First-principles data

According to rev-vdW-DF2, defect chalcopyrite zinc indium selenide has an average volume per atom of 27.6 Å³ per atom. Experimentally, ZnIn2Se4 (I-4) has a volume of 26.60 Å³/atom (diffraction).

At the PBE+D3(BJ) level, rutile MgF2 (space group P42/mnm) (at 6 GPa) shows an average volume per atom of 10.5 Å³ per atom. Measurements on MgF2 (P42/mnm) at ambient pressure find a volume of 10.88 Å³/atom (diffraction).